Compound & Space group & System & Functional & Remark & Result & lab value \\
\hline
YScAuAg & P4mm & (110) surface, 7.3 Å film & r2SCAN meta-GGA & - & WF 3.35 eV & - \\
Rb2In3 & I4/mmm & - & HSE06 hybrid DFT & - & cell length a 6.932 Å; c-axis length 16.08 Å; theoretical density 4.430 g cm⁻³; mean distance to the closest neighbouring atom 3.235 Å; average distance from In to its 4 nearest neighbors 2.995 Å & a = 6.873 Å (X-ray diffraction) \\
La3Fe2B2N3 & I4/mmm & (100) surface, 3.6 Å film & PET-OMat-S (machine-learned potential) & - & surface energy per unit area 1.16 J/m^2 & - \\
Ca3MgAg2 & P4/mmm & (101)-oriented surface, film 10.4 angstroms in thickness & r2SCAN meta-GGA & - & WF 3.20 eV & - \\
Ca3YNi8 & Cm & neutral point defect Y_Ca (next to 3 Ca, 12 Ni and 1 Y), relative to the pure elements, supercell of 36 atoms & DFT-LDA & doubtful: it includes the strain energy of another functional's geometry & defect formation enthalpy ΔHf -0.89 eV & - \\
InBiTe2 & R3m & (11-20)-oriented surface, film 13.1 angstroms in thickness & SevenNet-0 (machine-learned potential) & - & surface energy per unit area 0.19 J/m^2 & - \\
CoNi3Cu2 & Pmn2_1 & - & r2SCAN meta-GGA & - & polycrystalline P-wave velocity 5.643 km s⁻¹; transverse wave speed cT in a polycrystalline solid 2.834 km s⁻¹; Debye temperature derived from elastic moduli 426.9 K & - \\
titanous chloride & C2/c & neutral point defect v_Cl (site 1 of 3), supercell size: 32 atoms & HSE06+D3(BJ) & - & computed largest energy gap near the Fermi level 0.941 eV; computed E_LUMO − E_HOMO 0.941 eV; net spin magnetic moment per cell 9 μB; max. atomic spin moment ms 1.211 μB & - \\
Y2STe2 & R3m & - & r2SCAN+D3(BJ) & - & reciprocal of the direction-averaged inverse hole effective mass 0.474 m0 & - \\
Rh2Ga5 & P-1 & neutral point defect Ga_Rh, 28-atom cell, Rh-rich growth conditions & SevenNet-l3i5 (machine-learned potential) & - & defect formation enthalpy ΔHf 2.56 eV & - \\
ordered inverse spinel dimagnesium titanate & - & vanadium incorporated on the magnesium sublattice (6-fold site), substituted fraction x = 1/8 & vdW-DF & doubtful: it includes the strain energy of another functional's geometry & substitution energy 1.62 eV & - \\
Cd2Ge2AsP3 & C2 & - & r2SCAN meta-GGA & - & average electron effective mass 0.08 m0 & - \\
K3CuC4N4 & R3c & neutral N-on-C antisite (3-fold site), 24-atom cell & DFT (PBEsol) & - & net spin magnetic moment per cell 1 μB; max. atomic spin moment ms 0.179 μB & - \\
SrV2MoO8 & C2/m & - & HSE06 hybrid DFT & - & net magnetization 0.17 μB/atom & - \\
Y3CuGa2Al3 & P-62m & - & vdW-DF2 & doubtful: it includes the strain energy of another functional's geometry & heat of formation -0.54 eV atom⁻¹ & - \\
LaPd2Al3 & P6/mmm & point defect In_Pd, substituted fraction x = 1/12 & DFT (PBEsol) & - & substitution energy 1.64 eV & - \\
BaCaSb & P4/nmm & (101)-oriented surface, film 12.9 angstroms in thickness & r2SCAN+SOC & - & DOS near EF (about ±0.2 eV) 0.877 states/eV per atom & - \\
SrCo2Sb2 & I4/mmm & (100)-oriented surface, film 8.6 angstroms in thickness & HSE06 hybrid DFT & - & net magnetization 0.60 μB/atom & - \\
nickel monogermanide & P4/nmm & point defect Fe_Ni, substituted fraction x = 1/16 & r2SCAN+rVV10 & - & DOS near EF (about ±0.4 eV) 0.276 states/eV per atom & - \\
Rb2AgAuH6 & I4/mmm & (100) surface, 5.8 Å film & LAK & - & VBM depth below vacuum 5.05 eV & - \\
RuIr5 & Cmmm & (100)-oriented surface, film 7.6 angstroms in thickness & rMS-RPBEl & doubtful: it includes the strain energy of another functional's geometry & surface energy per unit area 3.34 J/m^2 & - \\
β-plumbic oxide & - & point defect Rh_Pb, substituted fraction x = 1/8 & MS0 & doubtful & net spin magnetic moment per cell 1.074 μB & - \\
Ti3Pd5 & P4/mmm & point defect W_Pd (next to 5 Pd and 5 Ti), substituted fraction x = 1/20 & HSE06 hybrid DFT & - & DOS near EF (about ±0.4 eV) 0.576 states/eV per atom & - \\
Ga5P4Sb & I-4 & neutral point defect O_i, supercell size: 30 atoms & DFT (PBEsol) & - & computed largest energy gap near the Fermi level 1.160 eV; computed E_LUMO − E_HOMO 1.160 eV & - \\
Zr3Ti3Au2 & Pmm2 & neutral point defect Ti_Zr (site 1 of 2), relative to the pure elements, supercell of 32 atoms & r2SCAN meta-GGA & - & defect formation enthalpy ΔHf 0.07 eV & - \\
Ti2NbIn & P4/mmm & (110) surface, 9.4 Å film & DFT (PBEsol) & - & surface energy per unit area 1.90 J/m^2 & - \\
HgP2 & P4_32_12 & (001)-oriented surface, film 9.8 angstroms in thickness & r2SCAN+SOC & doubtful: it includes the strain energy of another functional's geometry & surface energy per unit area 0.40 J/m^2 & - \\
SnB2O3F2 & P31m & - & r2SCAN+rVV10 & - & reciprocal of the direction-averaged inverse hole effective mass 1.530 m0; Hill-averaged shear modulus GH 58.28 GPa; Young's modulus (Voigt–Reuss–Hill average) 138.9 GPa; c11 257.5 GPa; c12 68.28 GPa & - \\
magnesium metagermanate ilmenite & - & point defect Mo_Mg, substituted fraction x = 1/8 & r2SCAN meta-GGA & - & cell length a 4.968 Å; c-axis length 13.88 Å; average bond length at the dopant site (6 nearest neighbors) 2.146 Å; ΔV/V (per-atom volumes) 2.006 % & - \\
ScHfGa6 & P4/mmm & neutral Ga vacancy (next to 8 Ga and 4 Sc), 32-atom cell & r2SCAN meta-GGA & - & DOS near EF (about ±0.4 eV) 0.316 states/eV per atom & - \\
Ga3Al2N2Sb3 & Cm & (010)-oriented surface, film 3.8 angstroms in thickness & HSE06 hybrid DFT & - & computed energy band gap 2.25 eV & - \\
Sr2CuGaO3S & P4/nmm & (100)-oriented surface, film 5.8 angstroms in thickness & HSE06 hybrid DFT & - & computed energy band gap 0.70 eV & bulk Sr2CuGaO3S (P4/nmm): band gap = 2.43 eV (powder, diffuse reflectance) \\